When KReN<sub>2</sub> [P6<sub>3</sub>/mmc] is calculated with HSE06, the computed least direct gap is 2.32 eV.

When Ca<sub>3</sub>SbAs [R-3] is calculated with HSE06, the computed least direct gap is 1.91 eV.

We ran HSE06 on BaThP2 [R-3m] and found that its computed least direct gap is 0.99 eV, its density is 6.03 g/cm³ and its energy above competing phases is -41 meV/atom.

When AcWN<sub>3</sub> [R3c] is calculated with HSE06, the computed least direct gap is 1.94 eV and the computed band gap with spin-orbit coupling is 1.73 eV.

When InCrF<sub>4</sub> [P4/mmm] is calculated with HSE06, the computed least direct gap is 3.99 eV.

When KNO [P21/m] is calculated with HSE06, the computed least direct gap is 5.22 eV.

We ran r2SCAN on KBaScF<sub>6</sub> [P3m1] and found that its computed least direct gap is 7.58 eV.

We ran HSE06 on LiInSe2 [R-3m] and found that its computed least direct gap is 1.87 eV. When LiInSe2 (Pna21) is measured, the band gap is 2.83 eV (300 K, UV-vis-NIR transmission).

When BeCO3 [P21] is calculated with r²SCAN+rVV10, the computed least direct gap is 6.10 eV.

When Pb<sub>2</sub>TeO<sub>5</sub> [C2/c] is calculated with r²SCAN+rVV10, the computed least direct gap is 2.91 eV.

When AgSc(SO<sub>4</sub>)<sub>2</sub> [C2/m] is calculated with HSE06, the computed least direct gap is 5.21 eV.

We ran HSE06 on CaPb2TeO6 [R-3] and found that its computed least direct gap is 4.29 eV.